Computed values

* cubic NbCoSn (space group F4̄3m): r2SCAN heat of formation -0.30 eV/atom
* monoclinic TiTe₃ (space group P2₁/m): vdW-DF3-opt2 heat of formation -0.51 eV/atom
* hexagonal LuAgMgTe₃ (space group P6₃mc): r2SCAN heat of formation -1.00 eV/atom
* orthorhombic GeWO₄ (space group Pna2₁): r²SCANh heat of formation -1.91 eV/atom
* MgTa2Se4 (space group Pnnm): r2SCAN heat of formation -1.04 eV/atom
* orthorhombic Sc₃Pd₇Au₂ (space group Cmmm): r²SCAN+rVV10 heat of formation -0.90 eV/atom
* tetragonal Al₄Si₃O₁₂ (space group I4̄2d): HSE06 heat of formation -3.02 eV/atom
* tetragonal Fe₃Rh₂Ir₃ (space group P4/mmm): r2SCAN heat of formation -0.11 eV/atom
* tetragonal Nb₃S₂ (space group I4/mmm): rev-vdW-DF2 heat of formation -0.81 eV/atom
* rhombohedral PbBi₆S₄ (space group R3̄m): r2SCAN heat of formation -0.28 eV/atom
* AsP7 (space group P1): HSE06 heat of formation 0.08 eV/atom
* monoclinic Co₃TiO₈ (space group P2₁/c): r2SCAN heat of formation -1.62 eV/atom
* trigonal Hf₄ZrAl₃C₇ (space group P3m1): r2SCAN heat of formation -0.79 eV/atom
* cubic PtN₂ (space group Pa3̄): HSE06 heat of formation 0.45 eV/atom
* orthorhombic Mo₃Tc₂Si₃ (space group Fmmm): r2SCAN heat of formation -0.40 eV/atom
* trigonal Ca₃Rh₅In (space group P3̄m1): r2SCAN heat of formation -0.51 eV/atom
* rhombohedral Sc₂AsTe (space group R3̄m): r2SCAN heat of formation -1.53 eV/atom
* rocksalt ScSe: r2SCAN heat of formation -1.80 eV/atom
* orthorhombic NdScTe₆ (space group Pmmn): r²SCAN+rVV10 heat of formation -0.99 eV/atom
* orthorhombic Ba₂Pb₂Ti₃O₁₀ (space group Fmm2): r2SCAN heat of formation -2.87 eV/atom
* Ge2Bi2Po3Te2 (space group P-3m1): r²SCAN+D4 heat of formation -0.06 eV/atom
* rhombohedral ordered SrMg₀.₅Cd₀.₅Sn₂O₆ (space group R3): HSE06 heat of formation -2.00 eV/atom
* orthorhombic LiCoO₂ (space group Pnma): r2SCAN heat of formation -1.70 eV/atom [lab value: LiCoO2 (R-3m): formation enthalpy = -678.1 kJ/mol (powder, 298 K, high-temperature oxide melt drop solution calorimetry)]
* tetragonal FeF₄ (space group I4₁/a): r²SCAN+U heat of formation -2.08 eV/atom
* HfSn3O8 (space group P2/m): r2SCAN heat of formation -2.35 eV/atom
* AsOCl (space group P212121): r²SCAN+D4 heat of formation -1.12 eV/atom
* orthorhombic CuO (space group Pbam): r²SCAN+U heat of formation -0.79 eV/atom [lab value: CuO (monoclinic, C2/c): formation enthalpy = -155.2 kJ/mol (298 K)]
* orthorhombic SrIn₂AsP (space group Pnma): r²SCAN+rVV10 heat of formation -0.79 eV/atom
* tetragonal CuZn₃Ga₂ (space group P4/mmm): r2SCAN heat of formation 0.05 eV/atom
* tetragonal Pd₅Zn₂In₂ (space group P4/mmm): r2SCAN heat of formation -0.54 eV/atom
* monoclinic Ca₂Tm₃As₃TeS (space group Cm): r2SCAN heat of formation -1.84 eV/atom
* half-Heusler LiGaSn (space group F-43m): r²SCAN+rVV10 heat of formation -0.25 eV/atom